Simulation summary

Formula	Symmetry	Case	experiment	Functional	Remark	Result
hexagonal RhCo₂ intermetallic	P6̄m2	-	-	MACE-MPA-0 (machine-learned potential)	-	c44 85.47 GPa; Poisson's ratio from the Hill-averaged bulk and shear moduli 0.290
Sb2Te3	R-3m	-	volume = 31.24 Å³/atom (diffraction)	MACE-MPA-0+D3(BJ) (machine-learned potential)	-	average volume per atom 31.5 Å³ per atom
trigonal indium gallium aluminum antimonide (InGaAlSb₃)	P3m1	-	-	PET-OMat-S (machine-learned potential)	-	average volume per atom 32.2 Å³ per atom
orthorhombic TaW₃ intermetallic	Cmmm	-	-	GGA-PBEsol	-	a 3.176 angstrom; length of lattice vector b 4.505 angstrom; unit-cell parameter c 8.982 angstrom; density 18.93 g cm⁻³; average nearest-neighbor distance 2.725 angstrom; smallest interatomic separation 2.715 angstrom
monoclinic SnGeSi₂O₈	C2	-	-	DFT-LDA	-	formation enthalpy -2.41 eV/atom
SiGe	I-4m2	(100) surface, 7.9 Å film, hydrogen-capped	-	HSE	-	conduction band minimum below the vacuum level 3.14 eV
GeSb₂SeTe₃	-	2D form	-	GGA-PBEsol	doubtful	ionization potential 4.40 eV
β-Ge3N4	P63/m	(0001) surface, 6.2 Å film	-	SevenNet-0 (machine-learned potential)	-	surface energy γ 1.81 J m⁻²
rhombohedral BiSbSe₃	R3m	2D form, 2L	-	revPBE+D3(BJ)	doubtful	conduction band minimum below the vacuum level 4.83 eV
tetragonal MoGeSi (110) surface	I4mm	6.9 Å thick	-	GGA-PBE	doubtful: it includes the strain energy of another functional's geometry	surface energy γ 1.88 J m⁻²
half-Heusler YNiBi	F-43m	(110) surface, 11.3 Å film	-	GGA-PBEsol	-	surface energy γ 1.28 J m⁻²
Ti2SiGe	P-6m2	(010) surface, 3.5 Å film	-	GGA-PBEsol	doubtful	average DOS within approximately ±0.2 eV of the Fermi level 0.466 states/eV per atom
monoclinic Ge₂BiSbTe₅ (010) surface	Cm	12.1 Å thick	-	GGA-PBE	-	conduction band minimum below the vacuum level 3.82 eV
monoclinic cobalt nickel silicide (Co₂Ni₃Si₁₀)	C2/m	-	-	GGA-PBE	-	a 6.594 angstrom; length of lattice vector b 19.10 angstrom; unit-cell parameter c 3.811 angstrom
In2Al2AsSb3	Pm	P substituting for As (site 1 of 2), 1 in 4	-	r²SCAN	-	substitution energy 0.06 eV
tetragonal Hf₂Pd intermetallic	I4/mmm	(100) surface, 8.2 Å thick	-	CHGNet 0.3.0 (machine-learned potential)	-	surface energy γ 1.51 J m⁻²
rock-salt CaSe (001) surface	-	14.7 Å thick	-	GGA-PBE	-	surface energy γ 0.37 J m⁻²
trigonal Nb₂CN	P3̄m1	substitutional Ta impurity at the Nb site, 1-in-18 doping, with +2% equibiaxial strain parallel to (0001)	-	DFT-LDA	-	average DOS within approximately ±0.4 eV of the Fermi level 0.424 states/eV per atom
tetragonal cesium cadmium lead bromide (Cs₂CdPbBr₆)	P4/mmm	-	-	r²SCAN	-	average volume per atom 37.8 Å³ per atom
tetragonal magnesium carbide (MgC₂)	I4/mmm	(001) surface, 16.9 Å thick	-	DFT-LDA	doubtful: it includes the strain energy of another functional's geometry	surface energy γ 1.27 J m⁻²
Sn2GeSi	P3m1	(11-20) surface, 4.3 Å film, hydrogen-capped	-	DFT-LDA	-	conduction band minimum below the vacuum level 3.19 eV
ZnAlInSe4	I-4	-	-	DFT-LDA	-	c33 62.64 GPa; c44 30.09 GPa; frequency of the highest optical mode at Γ in the computed cell 366.7 cm^-1; enthalpy of mixing ΔH_mix from the I4̄ end members ZnIn₂Se₄ and ZnAl₂Se₄ 0.346 meV atom⁻¹; Poisson's ratio from the Hill-averaged bulk and shear moduli 0.269; longitudinal wave speed cL in a polycrystal 3.852 km s⁻¹
graphite (C)	P6₃/mmc	substitutional Ge dopant (site 1 of 2), site fraction 1/36	-	HSE	doubtful: the k-points may have missed a band edge, or a crossing of bands	calculated energy of the lowest unoccupied state relative to the highest occupied state 0.182 eV
BiSbTe3	Cm	sheet, 2 layers	-	r2SCAN+D4	-	hole effective mass (harmonic mean over directions) 2.321 m_0
monoclinic hafnium zirconium nitride (HfZr₅N₆)	C2/m	(010) surface, 14.5 Å thick	-	PET-OMAD-S (machine-learned potential)	-	surface energy γ 2.77 J m⁻²
monoclinic Sb₄S₃Te₃ (010) surface	C2/m	4.1 Å thick	-	PET-MAD-S 1.6 (machine-learned potential)	-	surface energy γ 0.08 J m⁻²
orthorhombic hafnium titanium nitride (HfTiN₂)	Pmmn	(010) surface, 8.7 Å thick	-	r²SCAN	-	average nearest-neighbor distance 2.119 angstrom; slab thickness d between the centres of the outermost atoms 6.672 angstrom; smallest interatomic separation 2.047 angstrom
rhombohedral ScSbSe₂Te	R3m	-	-	r²SCAN	-	calculated direct band gap 0.824 eV
rhombohedral MnBiSbTe₄	R3m	-	-	DFT-LDA	-	formation enthalpy -0.10 eV/atom
monoclinic TaWMo₂ intermetallic	P2/m	-	-	GGA-PBE	-	formation enthalpy -0.09 eV/atom
InGaSe2	P63mc	-	-	PBE+D3(BJ)	-	average volume per atom 26.9 Å³ per atom
orthorhombic NbW₂ intermetallic	Fmmm	(100) surface, 4.8 Å thick	-	GGA-PBE	-	average nearest-neighbor distance 2.571 angstrom; slab thickness d between the centres of the outermost atoms 3.081 angstrom; smallest interatomic separation 2.525 angstrom